Calculated properties

Cs2V2O(PO4)2 (space group P-1) by r²SCAN+U -> DOS effective mass md* of the conduction band 7.3 m0, conduction-band effective DOS at room temperature 4.9e+20 cm⁻³, gap to the next-higher conduction band in the same spin channel 0.24 eV, valence-band density-of-states effective mass 27 m0, VB effective density of states at room temperature 3.5e+21 cm⁻³, splitting between the top valence band and the next same-spin band 0.07 eV
Ru3SrBa4O12 (space group P63mc, no. 186) by r²SCAN -> formation enthalpy -2.2 eV/atom
VPdSe4 (space group Cm, no. 8) by r²SCAN+rVV10 -> formation enthalpy -0.5 eV/atom
Zr3PdAl3Ge2 (space group P-62m) by r²SCAN -> dip position in the reflection spectrum 480 nm, reflectivity at the dip wavelength 46 %
GaIn2Au2 (space group P21/m, no. 11) by r²SCAN -> (ρλ)_max (worst transport axis) 19.6 ×10⁻¹⁶ Ω m²
BiRb3Br6 (space group Pnma, no. 62) by r²SCAN+rVV10 -> average volume of rubidium atoms by Bader partitioning 29.0 Å^3, average volume of bismuth atoms by Bader partitioning 21.7 Å^3, average volume of bromine atoms by Bader partitioning 41.7 Å^3
PaSc2Cs2Se6 (space group C2/m, no. 12) by r²SCAN+rVV10 -> elastic stiffness C44 15.5 GPa, elastic stiffness C55 14.7 GPa, elastic stiffness C66 24.6 GPa, elastic stiffness C15 -5.8 GPa, elastic stiffness C25 7.6 GPa, elastic stiffness C35 0.6 GPa
SrWO4 (space group Cmc21) by r²SCAN -> convex hull distance ΔE_hull 99 meV atom⁻¹, cohesive energy per atom 6.31 eV/atom, density 6.89 g/cm3, heat of formation with spin-orbit effects included -2.782 eV/atom; vs experiment: SrWO4 (I41/a): formation enthalpy -1639 kJ/mol (298 K, Barin's thermochemical tables); SrWO4 (scheelite, I41/a): density 6.354 g/cm³
Cu4Y3As4O2 (space group I4/mmm, no. 139) by r²SCAN -> Drude plasma frequency 3.09 eV, vF,rms 5.08 ×10⁵ m/s, ρ·λ 28.1 ×10⁻¹⁶ Ω m², lowest Drude plasma frequency 0.73 eV, max. plasma freq. 3.74 eV, ρ × λ (best axis) 19.3 ×10⁻¹⁶ Ω m²
La2CoO5 (space group Pnma) by r²SCAN+U -> cell volume per atom 15 Å³/atom
Sr3In4Ge2 (space group C2/m) by r²SCAN -> 4p-projected electron count per Ge site in the occupied bands 3.4, DOS-weighted average of E − EF over occupied Ge 4p states -2.37 eV
C4H6CoN14 (space group P-1, no. 2) by r²SCAN+rVV10 -> 1s-projected electron count per H site in the occupied bands 0.6, H 1s-band center vs. VBM (occupied states) -7.34 eV
InMnNaF6 (space group P42nm, no. 102) by r²SCAN+U -> nearest-neighbour bond length d(In–F) 2.08 Å, nearest-neighbour bond length d(Mn–F) 2.11 Å, nearest-neighbour bond length d(Na–F) 2.22 Å
SrPtSi3 (space group I4mm) by r²SCAN -> Drude plasma frequency 4.75 eV, vF,rms 7.33 ×10⁵ m/s, ρ·λ 16.9 ×10⁻¹⁶ Ω m², lowest Drude plasma frequency 4.13 eV, max. plasma freq. 5.03 eV, ρ × λ (best axis) 15.6 ×10⁻¹⁶ Ω m²
Sr2MgBi2 (space group Cmc21) by r²SCAN+rVV10 -> cell volume per atom 35 Å³/atom
Zr3HfO (space group Pm-3m, no. 221) by r²SCAN -> mean atoms-in-molecules (AIM) charge on Hf -0.46 e, mean atoms-in-molecules (AIM) charge on Zr 0.67 e, mean atoms-in-molecules (AIM) charge on O -1.55 e